Task: estimate the r2SCAN+rVV10 result for BaGe₂H (P3m1).
Answer: cell volume per atom 21.7 Å^3/atom

Q: What does r2SCAN+rVV10 give for BiLiF₆ (R3̄)?
A: The cell volume per atom is 12.6 Å^3/atom.
In experiments on it, the volume is 13.55 Å³/atom (diffraction).

Task: estimate the r²SCAN result for WSnO₄ (P2₁3).
Answer: cell volume per atom 16.7 Å^3/atom
In the lab, WSnO4 (Pnna) shows a volume of 13.65 Å³/atom (diffraction).

Task: estimate the r2SCAN+rVV10 result for chalcopyrite AlCuS₂ (I4̄2d).
Answer: cell volume per atom 18.2 Å^3/atom
As measured, AlCuS2 (I-42d) has a volume of 18.57 Å³/atom (diffraction).

Task: estimate the r²SCAN result for RuLaSi₃ (I4mm).
Answer: cell volume per atom 18.1 Å^3/atom

Task: estimate the r2SCAN+rVV10 result for BaK₂O₂ (P3̄m1).
Answer: cell volume per atom 20.7 Å^3/atom

Q: What does r²SCAN give for Ga₉Zr₃H (P3̄m1)?
A: The cell volume per atom is 16.1 Å^3/atom.

Task: estimate the r²SCAN result for CdLa₂BaO₅ (I4/mcm).
Answer: cell volume per atom 16.4 Å^3/atom

Task: estimate the HSE06+D3 result for NaHgCl3 (Pnma).
Answer: cell volume per atom 25.0 Å^3/atom

Q: What does r²SCAN give for CaLaPtGe (Amm2)?
A: The cell volume per atom is 25.2 Å^3/atom.

Task: estimate the r2SCAN+rVV10 result for CrAg₂O₄ (Fddd).
Answer: cell volume per atom 13.4 Å^3/atom
When CrAg2O4 (Pnma) is measured, the volume is 13.99 Å³/atom (diffraction).

Q: What does r²SCAN give for WLa₆O₁₂ (R3̄)?
A: The cell volume per atom is 16.0 Å^3/atom.